trigonal ordered Ga0.75Al0.25As (space group #156); PBE0@PBE; theoretical Eg^dir: 2.043 eV; vs experiment: Ga0.75Al0.25As (alloy, F-43m): band gap = 1.81 eV (film, 300 K, direct, reflectivity)
orthorhombic ScB2P3 (space group #63), in the unit cell of AlB2P3; PW91 (remark: doubtful: the gap is so narrow that the bands may be crossed or inverted); theoretical Eg^dir: 0.285 eV
tetragonal PbCaZr2O6 (space group #123); PBE0@PBE; theoretical Eg^dir: 4.933 eV
trigonal MgZn2S2Se (space group #156), at p = 4 GPa; HSEsol; theoretical Eg^dir: 2.928 eV
cubic La2ScAlO6 (space group #225); B3LYP; theoretical Eg^dir: 5.056 eV
tetragonal B2SbP (space group #115); DFT (PBEsol); theoretical Eg^dir: 0.634 eV
monoclinic HfSSe (space group #11), -1.6% strain applied along the [001] axis; hybrid DFT (HSE06); theoretical Eg^dir: 1.388 eV
pyrite-type SnO2 (space group Pa-3), at 4 GPa; HSE06@PBE; theoretical Eg^dir: 2.450 eV; vs experiment: SnO2 (tetragonal, P42/mnm) at ambient pressure: band gap = 3.6 eV
trigonal W3MoS6Se2 (space group #156); DFT (LDA); theoretical Eg^dir: 1.146 eV
orthorhombic AlBN2 (space group #38); hybrid DFT (HSE06); theoretical Eg^dir: 3.988 eV
orthorhombic perovskite BaPbO3, +2.4% (001) biaxial strain, out-of-plane dimension fixed; HSE06@PBE (remark: doubtful: the step to a band edge, which was taken from another method's bands, may not hold here); theoretical Eg^dir: 0.433 eV
rhombohedral La2NiZnO6 (space group #148), -1.5% strain applied along the [0001] axis; hybrid DFT (HSE06); theoretical Eg^dir: 2.629 eV
Sc2GaAl3N6 (space group Cm), +0.5% uniaxial strain along [100]; DFT (PBEsol); theoretical Eg^dir: 1.618 eV
orthorhombic YScGaN3 (space group #44); WC; theoretical Eg^dir: 1.547 eV
KAgH2O2 (space group Pma2); HSE06@PBE; theoretical Eg^dir: 2.909 eV
triclinic Li2ZnTiH8 (space group #2), uniaxial strain ∥ [001]: +3%, transverse dimensions constant; PBE0; theoretical Eg^dir: 3.158 eV
trigonal ordered Ge0.25Si0.75 (space group #164); PBE0; theoretical Eg^dir: 2.009 eV
monoclinic TaNbSb2O10 (space group #6), +1.5% (100) biaxial strain; GLLB-SC; theoretical Eg^dir: 3.572 eV
Hf2Si2SO7 (space group Cm), +1.8% shear strain between [100] and [010]; HSE06@PBE; theoretical Eg^dir: 5.217 eV
willemite-II Si3N4 (space group I-43d); PBE+D3(BJ); theoretical Eg^dir: 4.270 eV; vs experiment: Si3N4 (Fd-3m): band gap = 4.85 eV (powder, soft X-ray emission and absorption)
orthorhombic ZrSi3O8 (space group #42); RPBE; theoretical Eg^dir: 4.875 eV
hexagonal WSi2; hybrid DFT (HSE06); theoretical Eg^dir: 1.130 eV
monoclinic InAl7P5As3 (space group #8); DFT (PBE); theoretical Eg^dir: 1.630 eV
T1-phase NaNbO3, -3% (001) biaxial strain; MS2; theoretical Eg^dir: 2.002 eV; vs experiment: unstrained NaNbO3 (Pbcm): smallest direct gap = 4.45 eV (295 K, spectroscopic ellipsometry)
BaZnSe2 (space group P3m1), at 2 GPa; HSE06@PBE; theoretical Eg^dir: 1.902 eV
rhombohedral InCuTa2O6 (space group #155); DFT (PBE) (remark: doubtful: the gap is so narrow that the bands may be crossed or inverted); theoretical Eg^dir: 0.313 eV
R8 Si (space group R-3); SCC-DFTB (tight binding); theoretical Eg^dir: 0.825 eV; vs experiment: Si (phase not stated): smallest direct gap = 3.4 eV (4.2 K, at Γ point)
CuPt-ordered Ga0.5Al0.5As; HSE06@PBE; theoretical Eg^dir: 1.363 eV
2H-SnS2 (space group P-3m1), -3.6% uniaxial strain along [1-100]; DFT (LDA); theoretical Eg^dir: 1.667 eV; vs experiment: unstrained SnS2 (P-3m1): smallest direct gap = 2.88 eV (optical measurement)
trigonal Ga2AlPAs2 (space group #156), -2.4% strain applied along the [0001] axis; PBE0@PBE; theoretical Eg^dir: 2.115 eV
tetragonal SrCu2S2 (space group #139), in the unit cell of BaCu2S2; PBE0; theoretical Eg^dir: 2.550 eV
4H-SiC; hybrid DFT (HSE06); theoretical Eg^dir: 4.405 eV; vs experiment: SiC (cubic, F-43m): smallest direct gap = 6.0 eV (300 K)